Computed values

formula	symmetry	case	experiment	method	remark	result
NbPSe	Immm, #71	-	-	GGA-PBE	-	density 6.36 g/cm³; energy above competing phases 56 meV/atom; cohesive energy 5.10 eV/atom; states at Fermi level 0.42 per eV per atom
Cl/NC-modified Si(111) (θ_Cl = 2/3, θ_NC = 1/3)	-	-	-	VASP (HSE06)	-	ionisation potential 7.14 eV; electron affinity 5.97 eV
Li2MoO4	Fd-3m	-	Li2MoO4 (R-3): density = 3.03 g/cm³ (single crystal)	r²SCAN	-	density 3.88 g/cm³; energy above competing phases 15 meV/atom; cohesive energy 5.19 eV/atom
stetindite (CeSiO4)	-	-	volume = 12.49 Å³/atom (diffraction)	r²SCAN	-	volume 13 Å³/atom
LaLuGe	P4/nmm, #129	-	-	r²SCAN+rVV10	the magnetic order is undecided	largest atomic moment 0.34 μB; magnetisation 0.22 T; size of the spin polarisation at Fermi level 33 %; lead of parallel spins over the best other order 3.4 meV per magnetic atom
Sr2Ca9O11	P-1, #2	-	-	r²SCAN	-	volume 14 Å³/atom
CdTe grown at 420 °C (anion share 0.2) with As at a doping level of 10^17.3 cm⁻³	-	-	-	VASP (PBEsol)	-	log10 of the holes per cm³ 17.24; acceptor level 0.0498 eV; log10 of the solubility per cm³ 18.64; supersaturation -0.250 eV
ScGaSeS2	P-3m1, #164	-	-	r²SCAN+rVV10	-	calculated band gap 1.5 eV
1T-TiSe2	-	-	band gap = 0.07 eV (1T, normal state (1x1x1), 300 K, earlier equilibrium experiments)	rev-vdW-DF2	-	calculated band gap 0.0 eV
HO–Si(O)–O–Si–SH dimer on a surface strained by +0.5%	-	-	-	VASP (PBE, half hole)	-	O 1s shift -0.28 eV; Si 2p shift of the right atom 1.53 eV
TlZnGaS4	I-4, #82	-	-	HSE06	-	calculated least direct gap 2.11 eV
Th2PtSn2Ge	Imm2, #44	spin-unpolarized	-	r²SCAN+rVV10	-	formation energy -0.7 eV/atom
beryllium-doped c-BN with a doping level of 10^19.2 cm⁻³, grown in 10^−3.5 bar of hydrogen at 1400 °C (anion share 1) and post-annealed at 575 °C	-	-	-	VASP (PBEsol)	hydrogen from H2 or its compound with the anion, whichever gives it the lower chemical potential; in holes, at the solubility limit	log10 of the doping limit per cm³ 18.89
α-WB(105) surface	-	-	-	r²SCAN	-	surface energy 2.9 J/m2
CaRu3B2	P6/mmm, #191	-	-	GGA-PBEsol	-	magnetic moment 0.0 μB/atom
Cs2YbI2Br2	I4/mmm, #139	-	-	GGA-PBEsol	-	energy to lift an f electron into the empty bands, in the Hubbard-I limit 2.5 eV
antiperovskite Ce3InN	-	-	-	GGA-PBE	-	volume 24 Å³/atom
Li2SrGe	Pmmn, #59	-	-	GGA-PBE	-	volume 23 Å³/atom
beryllium ZIF whose ligands have F, H and H at positions 2, 4 and 5, respectively	-	-	-	r²SCAN-D4	-	stiffness under even strain 10.2 GPa; largest sphere that fits 9.78 Å
HfOs	Pm-3m, #221	-	-	GGA-PBE	-	magnetic moment 0.0 μB/atom
NaGaO2	R-3m	-	-	GGA-PBEsol	-	calculated least direct gap 3.38 eV
Mn4Cu3As4	I-42m, #121	-	-	r²SCAN	-	energy above competing phases 27 meV/atom; states at Fermi level 0.17 per eV per atom
LaBi(PO4)2	I-4m2, #119	-	-	HSE06	-	calculated least direct gap 6.10 eV
(Mg, In)-codoped AlN (10^15.7 and 10^19 cm⁻³, respectively) grown at 900 °C with anion share 1 under a hydrogen partial pressure of 10^0 bar and post-annealed at 600 °C	-	-	-	VASP (PBEsol with hybrid band edges)	hydrogen from H2 or its compound with the anion, whichever gives it the lower chemical potential	acceptor level 1.22 eV
rock salt ZrSe	-	-	-	r²SCAN	-	volume 20 Å³/atom
LaThRu4(0001) surface	P-3m1, #164	-	-	GGA-PBE	-	work function 2.4 eV
InOCl	P4/nmm, #129	-	-	r²SCAN+rVV10	-	calculated least direct gap 2.04 eV
Si: silicon with 1 Cu, 1 Si and 2 H added, in charge state +1, structure c88d21	-	-	-	our DFT code (PBEsol)	-	energy from the start -1.29 eV
Tb2ScNi2	C2/m	-	-	r²SCAN	-	formation energy -0.3 eV/atom
RbZrRh5As2	P4/mmm, #123	-	-	GGA-PBE	-	density 7.87 g/cm³; cohesive energy 5.23 eV/atom; states at Fermi level 0.62 per eV per atom
ZnO grown at 1050 °C (anion share 1) with Li at a doping level of 10^15 cm⁻³	-	-	-	our DFT code (r²SCAN)	-	Fermi level at 300 K 0.266 eV; acceptor level 0.234 eV; log10 of the solubility per cm³ 20.90; supersaturation -2.19 eV
CuAlO2–CuGaO2 alloy (50% CuGaO2) doped with Mg to 10^20.14 cm⁻³, grown at 950 °C, anion share 0.7, copper share 1 and a hydrogen partial pressure of 10^−2 bar, with a post-growth anneal at 600 °C	-	-	-	our DFT code (r²SCAN)	hydrogen from H2 or its compound with the anion, whichever gives it the lower chemical potential	log10 of the holes per cm³ 19.40; log10 of the compensating charge per cm³ 13.88